DFT results

Formula & Space group & System & Functional & Result & measured \\
\hline
ilmenite LN & - & - & r²SCAN shifted to the HSE06 gap & refractive index in the long-wavelength limit 2.06; ε∞ 4.24; index of refraction n for 589 nm light 2.11; long-wavelength refractive-index anisotropy 0.239; birefringence at 589 nm 0.262; Abbe number (νd) 32 & LiNbO3 (R3c): refractive index = 2.23, electronic permittivity = 4.5 (single crystal, at 1060 nm, square of refractive index at 1.06 um), size of the birefringence = 0.0898 (single crystal, at 650 nm) \\
Ba2Ag5Zn3 intermetallic & No. 115 & - & DFT-r2SCAN & hyperbolic bandwidth 0.00 eV; mean interband ε″ (800–2500 nm) 42 & - \\
Rb2PaUTe4 & P2/m & - & r²SCAN+rVV10 & 4p orbital population per Rb atom (occupied states) 6.0; centroid of the occupied Rb 4p PDOS (EF = 0) -12.66 eV; 6d orbital population per Pa atom (occupied states) 2.5; 5f orbital population per Pa atom (occupied states) 1.9; centroid of the occupied Pa 5f PDOS (EF = 0) -0.77 eV; 6d orbital population per U atom (occupied states) 2.2 & - \\
BrCs2I5Sn & No. 107 & - & DFT-r2SCAN & r2SCAN gap without SOC 0.39 eV & BrCs2I5Sn (alloy, Fm-3m): band gap = 1.38 eV (film, optical absorption edge) \\
neptunium zirconium sulfide (NpZrS4) & No. 12 & 237Np Mössbauer spectroscopy & r²SCAN+rVV10 & isomeric shift of Np referred to NpAl2 -4 mm/s & - \\
Y3C2Sb & P63/mmc & - & DFT-r2SCAN & unsigned on-site spin magnetic moment (C, w/ SOC) 0.16 Bohr magnetons; total spin magnetic moment with spin-orbit coupling 0.46 μB per formula unit & - \\
Hf6IrSe2 & P-62m & - & DFT-r2SCAN & plasma energy 3.54 eV; rms Fermi velocity ⟨v_F²⟩^(1/2) 4.31 ×10⁵ m/s; electrical resistivity times electron MFP 17.7 ×10⁻¹⁶ Ω m²; smallest principal plasma frequency 1.77 eV; maximum plasma frequency 5.59 eV; resistivity–mean free path product along the best axis 7.25 ×10⁻¹⁶ Ω m² & - \\
O12Rb2Sb3U & No. 166 & - & DFT-r2SCAN & 5s orbital population per Sb atom (occupied states) 0.7; centroid of the occupied Sb 5s PDOS (EF = 0) -7.95 eV; 5p orbital population per Sb atom (occupied states) 1.0; centroid of the occupied Sb 5p PDOS (EF = 0) -4.51 eV; 2p orbital population per O atom (occupied states) 4.9; centroid of the occupied O 2p PDOS (EF = 0) -2.10 eV & - \\
RbGeIO6 & P312 & - & DFT-r2SCAN & conduction-band effective mass parallel to the ab plane 0.55 mₑ; conduction-band effective mass along c 1.2 mₑ & - \\
scandium titanium arsenide (ScTiAs2) & No. 166 & - & DFT-r2SCAN & calculated band-gap energy 0.00 eV & - \\
C2H12CuN8O8 & No. 15 & - & r²SCAN+rVV10 & conduction-band effective mass along c 3.4 mₑ; electron effective mass along b 23 mₑ; me* (⊥ bc) 30 mₑ & - \\
bismuth copper selenide (BiCu3Se3) & No. 148 & - & r²SCAN shifted to the HSE06 gap & calculated absorption edge offset above Eg 0.12 eV; direct absorption edge (α = 10 μm⁻¹) 1.58 eV; direct optical absorption coefficient α at λ = 589 nm 62 per μm; theoretical maximum power conversion efficiency of a 0.5 μm thick solar cell from direct absorption 30.0 % & - \\
AsBO5Pb & No. 144 & - & DFT-HSE06 & calculated band-gap energy 5.27 eV & - \\
MnCo3 intermetallic & No. 139 & - & DFT-r2SCAN & unscreened Drude ħω_p 5.13 eV; minimum Drude plasma frequency over polarization directions 4.76 eV; energy of the lowest plasmon mode 7.40 eV; plasmonic quality factor −ε1/ε2 at 633 nm 0.32; solar absorptance αs (opaque) 36 %; luminous transmittance T_lum for a 10 nm thin film 22 % & - \\
HInSe2 & No. 9 & - & r²SCAN+rVV10 & electron effective mass along b 0.17 mₑ; electron effective mass at 4° from the normal to the ab plane 0.18 mₑ; electron effective mass at 4° from the a axis 0.21 mₑ & - \\
molybdenum chromium boride (MoCrB) & No. 62 & - & DFT-r2SCAN & color coordinate L* 79; CIELAB a* 0.00; CIELAB b* 2; CIELAB chroma C* 2 & - \\